DFT results

Hf8C4N (space group R-3m), dilute V solute by r2SCAN => enthalpy of solution of V substituting for Hf 0.78 eV, enthalpy of solution of V substituting for Hf at the solubility limit 0.86 eV, volume change per V atom substituting for Hf -5.3 Å^3
weberite-type La3TaO7 (space group Cmcm) by DD-r2SCANH with spin-orbit coupling => offset of the lowest direct gap above the band gap computed with DD-r²SCANH 0.08 eV
C4N5S3 (space group P-1, No. 2) by r2SCAN+rVV10 => calculated E_gap 0.46 eV
LaCu4Al6 (space group Pbam, No. 55) by r2SCAN => bulk modulus B0 96 GPa
YSeF (space group P21/m) by r2SCAN+rVV10 => density ρ 4.89 g/cm³, formation energy with respect to competing phases 15 meV per atom, E_coh per atom 5.87 eV/atom
NaGeSbTe3 (space group P3m1, No. 156) by r2SCAN => calculated Eg (direct) 1.15 eV, calculated band gap in the presence of spin-orbit coupling 0.67 eV
TaO2Br (space group Cmcm, No. 63) by HSE06 => net magnetic moment μ 0.00 Bohr magnetons per atom
Mo3S7Cl4 (space group P2_1/c, No. 14) by r2SCAN+rVV10 => mean atomic volume 23.6 Å3/atom; vs expt.: volume 23.80 Å³/atom (diffraction)
YZnGa (space group P63/mmc) by r2SCAN => mean atomic volume 20.1 Å3/atom
Pd5PtSi (space group P4/mmm, No. 123) by r2SCAN => enthalpy of formation -0.35 eV/atom
CsAlTe3 (space group P2_1/c, No. 14) by r2SCAN+rVV10 => density ρ 4.59 g/cm³, formation energy with respect to competing phases 8 meV per atom, E_coh per atom 3.20 eV/atom
Zr5Ge4 (space group P2_1/c, No. 14), spin-unpolarized by r2SCAN => mean atomic volume 19.3 Å3/atom
Y3ThSb4 (space group Cmmm) by r2SCAN+rVV10 => net magnetic moment μ 0.00 Bohr magnetons per atom
(101) NiRhAs surface (space group Pnma, No. 62), spin-unpolarized by r2SCAN => surface formation energy 1.34 J m-2
TaNb3Se2 (space group C2/m, No. 12) by r2SCAN+rVV10 => mean atomic volume 18.5 Å3/atom
TaFe2B2 (space group Cmmm, No. 65) by r2SCAN+rVV10 => shear modulus G 170 GPa, E-modulus 410 GPa
Mg15PdHf8O32 (space group P1, No. 1) by r2SCAN => net magnetic moment μ 0.00 Bohr magnetons per atom
Tl2AsF5 (space group Cm, No. 8) by HSE06 => calculated Eg (direct) 4.73 eV, calculated band gap in the presence of spin-orbit coupling 4.51 eV
K3AuTe (space group Cmcm, No. 63) by r2SCAN => ΔE for the lowest-energy site swap of two unlike atoms 0.48 eV
(331) Tl2Ir2O7 surface (space group Fd-3m, No. 227) by r2SCAN => surface formation energy 1.27 J m-2
(10-12) La2GdO3 surface (space group P-3m1, No. 164) by RPBE => RPBE adsorption energy of H -0.50 eV
(20-21) BiInO2 surface (space group P6_3/mmc, No. 194) by r2SCAN+rVV10 => surface formation energy 1.02 J m-2
rock-salt HfN (space group Fm-3m) by r2SCAN+rVV10 => elongation of the equilibrium crystal shape 1, flatness of the equilibrium crystal habit 1, area fraction of the dominant facet family in the Wulff shape 60.6 %, average surface energy γ_avg of the Wulff particle 2.13 J m-2, formation energy of a 5 nm nanoparticle -1.763 eV/atom, Wulff shape sphericity Ψ 0.89
SiF4 (space group I-43m, No. 217), neutral Si monovacancy (V_Si), Si-rich by r2SCAN+rVV10 => ΔEf 17.15 eV